{"formula": "HgO", "sg": "R3m", "xc": "MACE-MPA-0 (machine-learned potential)", "remark": "doubtful: it relaxed to a cell whose proportions differ from the given one's by over 8%", "lowest optical-branch frequency at the BZ center (negative for an imaginary mode) [cm^-1]": 13.28}
{"formula": "HfTiSe2Te2", "sg": "Pm", "xc": "rVV10", "N(E) within ~0.2 eV of E_F [states/eV per atom]": 0.352}
{"formula": "Ga4AsN3", "sg": "P-43m", "xc": "PET-OMat-S (machine-learned potential)", "GaAs–GaN mixing energy (F-43m endmembers as reference) [meV/atom]": 279.8}
{"formula": "MnGa4", "sg": "Im-3m", "case": "+2% biaxial strain in the (001) plane", "xc": "r2SCAN+rVV10", "total magnetic moment per atom [Bohr magnetons per atom]": 0.0}
{"formula": "SnGe2N4", "sg": "Imma", "case": "(010)-plane biaxial strain: +1.5%", "xc": "GGA-PBEsol", "remark": "without LO-TO splitting", "highest optical phonon frequency at Γ [cm^-1]": 742}
{"formula": "CdZn4S2Te3", "sg": "R3m", "xc": "GGA-PBEsol", "B_0 [GPa]": 56}
{"formula": "Ga2Si2S3O3", "sg": "P1", "xc": "SevenNet-0 (machine-learned potential)", "remark": "without LO-TO splitting", "highest optical phonon frequency at Γ [cm^-1]": 886}
{"formula": "PbCdSn2Sb4", "sg": "I-4", "case": "(001)-plane biaxial strain: +1.6%", "xc": "r²SCAN", "atomic volume [A^3/atom]": 38}
{"formula": "In6N5As", "sg": "P31m", "xc": "GFN1-xTB (tight binding)", "remark": "without LO-TO splitting", "highest optical phonon frequency at Γ [cm^-1]": 432}
{"formula": "ZrTi2PtO", "sg": "I4/mcm", "xc": "r²SCAN", "basal-plane resistivity due to electron-phonon scattering at 300 K [uOhm cm]": 57.33, "phonon contribution to the c-axis resistivity at 300 K [uOhm cm]": 54.29, "total EPC strength λ": 0.543, "electron mean free path at 300 K [nm]": 2.810}
{"formula": "Cu2SnGeP4", "sg": "I-4", "xc": "BEEF-vdW", "E_form [eV/atom]": 0.0}
{"formula": "CdZnSe2", "sg": "Pmc21", "experiment": "CdZnSe2 (alloy, F-43m): band gap 2.1 eV (experimental value quoted from Adachi's 2009 compilation)", "xc": "r²SCAN", "computed min. direct gap [eV]": 1.363}
{"formula": "KRbHgTe", "sg": "F-43m", "xc": "GGA-PBEsol", "RI at 193 nm": 1.667, "k at 193 nm": 1.282, "static refractive index n(0) averaged over directions": 2.599, "linear birefringence (e-ray index minus o-ray index)": 0.000}
{"formula": "NaScPb2O6", "sg": "R3", "case": "(10-10)-plane biaxial strain: +1%, cell clamped out of plane", "xc": "HLE17", "computed energy gap [eV]": 1.1}
{"formula": "CaGa2As2O7", "sg": "R32", "xc": "GGA-PBEsol", "remark": "without LO-TO splitting", "highest optical phonon frequency at Γ [cm^-1]": 923}
{"formula": "TaNiB4", "sg": "Cmmm", "xc": "GGA-PBEsol", "N(E) within ~0.4 eV of E_F [states/eV per atom]": 0.349, "G_VRH [GPa]": 132.2, "Hill Young's modulus E_H [GPa]": 343.6, "polycrystalline Poisson's ratio ν (Hill average)": 0.300, "polycrystalline P-wave velocity [km/s]": 6.999, "S-wave velocity of the polycrystalline material [km/s]": 3.742}
{"formula": "VCoGe", "sg": "P63/mmc", "case": "(0001)-plane biaxial strain: -1.6%", "xc": "GGA-PBEsol", "atomic volume [A^3/atom]": 12}
{"formula": "Ta2BeNb3", "sg": "R-3m", "xc": "WC", "remark": "doubtful: it includes the strain energy of another functional's geometry", "E_form [eV/atom]": 0.2}
{"formula": "3R-WS2", "sg": "R3m", "experiment": "WS2 (P63/mmc): highest zone-centre phonon 438.3 cm⁻¹ (powder, 300 K, infrared reflectance)", "xc": "MACE-MPA-0+D3(BJ) (machine-learned potential)", "remark": "without LO-TO splitting", "highest optical phonon frequency at Γ [cm^-1]": 428}
{"formula": "BaAg2HfSe2S2", "sg": "C2", "xc": "GGA-PBEsol", "atomic volume [A^3/atom]": 25}
{"formula": "Ca4TaSbN6", "sg": "C2", "xc": "EV93", "remark": "doubtful", "electron effective mass [m0]": 0.64}
{"formula": "Al2NP", "sg": "R3m", "xc": "HSEsol", "computed min. direct gap [eV]": 0.253}
{"formula": "Ru2CuAl3", "sg": "P3m1", "xc": "GGA-PBEsol", "B_0 [GPa]": 164}
{"formula": "HfTiNbN3", "sg": "I4mm", "case": "4.5 GPa", "xc": "r²SCAN", "atomic volume [A^3/atom]": 11}
{"formula": "Mg2CdZnS4", "sg": "P3m1", "xc": "r²SCAN", "crystallographic density D_x [g/cc]": 3.262, "mean NN distance [Å]": 2.420, "length of lattice vector a [Å]": 3.998, "lattice parameter c [Å]": 13.04, "average of the 4 shortest interatomic distances from the S site [Å]": 2.449}
{"formula": "InGa4Al2As7", "sg": "R3m", "xc": "r²SCAN", "crystallographic density D_x [g/cc]": 4.891, "mean NN distance [Å]": 2.464, "length of lattice vector a [Å]": 4.052, "lattice parameter c [Å]": 69.63, "average of the 4 shortest interatomic distances from the As site [Å]": 2.484}
{"formula": "V2TiWS8", "sg": "Pmm2", "xc": "r2SCAN+D3(BJ)", "atomic volume [A^3/atom]": 18}
{"formula": "LiAg2Si", "sg": "Fm-3m", "xc": "AM05", "computed energy gap [eV]": 0.0}
{"formula": "Ba2Sr2Bi2O", "sg": "I4/mmm", "xc": "GGA-PBEsol", "remark": "doubtful: the cell and its end members may not have kept one structure", "Ba4Bi2O–Sr4Bi2O mixing energy (I4/mmm endmembers as reference) [meV/atom]": 78.29}
{"formula": "LaInO3", "sg": "P63/mmc", "case": "at 8 GPa", "xc": "LAK", "computed energy gap [eV]": 3.1}
{"formula": "Sc2LaNi", "sg": "P4mm", "xc": "PET-OMat-S (machine-learned potential)", "elastic stiffness c44 [GPa]": 10.35, "polycrystalline Poisson's ratio ν (Hill average)": 0.379, "polycrystalline P-wave velocity [km/s]": 3.697, "S-wave velocity of the polycrystalline material [km/s]": 1.633, "θ_D^el [K]": 191.8}
{"formula": "Zr5ScC3", "sg": "Cm", "xc": "GGA-PBEsol", "B_0 [GPa]": 121}